Simulation summary

Ag2MnGeSe4 (space group I-42m); PBEsol; net moment 0.61 μB/atom
Fe3CoMnNi (space group P4mm), +0.8% biaxial strain in the (001) plane; PBEsol; density of states within about 0.2 eV of the Fermi level 1.327 states/eV per atom; spin polarisation near the Fermi level -23.04 %; largest spin moment on one atom 2.725 μB; energy relative to the unstrained cell 0.425 meV/atom; mean in-plane stress, positive in tension 1.028 GPa
RbLiPtF6 (space group P-31c); AM05 (remark: doubtful); mean electron mass 6.64 m_e
In3PAsSb (space group Pm), -2% biaxial strain in the (001) plane; LDA; volume 27.9 Å³/atom
cubic trihafnium tetranitride, -2.4% uniaxial strain along [111]; PBEsol; calculated band gap 1.04 eV; vs measured: unstrained Hf3N4 (I-43d): band gap 1.8 eV (at an unstated temperature, by x-ray absorption and emission)
NaGaS2 (space group I-42d); MN12-SX; calculated smallest direct gap 3.712 eV; hole mass (harmonic mean over directions) 0.672 m_e
C10F4N4S4 (space group P21/c); rVV10; shear modulus (Hill average) 5.06 GPa; Young's modulus (Hill average) 13.45 GPa; Poisson's ratio (Hill average) 0.329
GaAl5SbAs5 (space group Pmm2), +3% shear strain between [100] and [010]; PET-OMAD-S (machine-learned potential); energy relative to the unstrained cell 1.614 meV/atom; shear stress 0.715 GPa